Calculated properties

crystal, symmetry, case, experiment, theory, remark, theoretical bandgap energy [eV]
Tl4AgInH8, Cmmm, -, -, DFT-PBE, -, 0.0
kieserite-type MgH2SeO5, C2/c, "+3% uniaxial strain along [010], other dimensions held", -, HSE06@PBE, -, 5.3
boron nitride, P-6m2, +0.75% shear deformation between [1-100] and [0001], unstrained BN (P-6m2): optical gap = 6.04 eV (deep-UV cryogenic micro-photoluminescence of the exciton), HSE03, -, 5.4
KLaZrTiO6, P2/m, at 6 gigapascals, -, hybrid DFT (HSE06), -, 3.6
SnI4, P-43m, -, "SnI4 (Pa-3): optical gap = 2.6 eV (film, UV-vis absorption)", DFT (LDA), doubtful: the gap is so narrow that the bands may be crossed or inverted, 0.1
ordered Mg0.5Hg0.5S, P-4m2, -, -, DFT-PBE, -, 1.2
Cr2As, P4/nmm, "+2% (001) biaxial strain, out-of-plane dimension fixed", -, DFT (LDA), -, 0.0
SbBP2, P3m1, -, -, DFT (r2SCAN), -, 0.0
In4NPAs2, Cm, +0.8% biaxial strain parallel to (001), -, DFT (LDA), -, 0.0
K2NaNb3Se9, P3m1, -, -, PBEsol0, -, 1.4
TiTaC, Imma, +1.5% biaxial strain parallel to (001), -, DFT-PBEsol, -, 0.0
ordered W0.5Mo0.5Pt, Pm, +3% uniaxial deformation along [001], -, DFT (r2SCAN), -, 0.0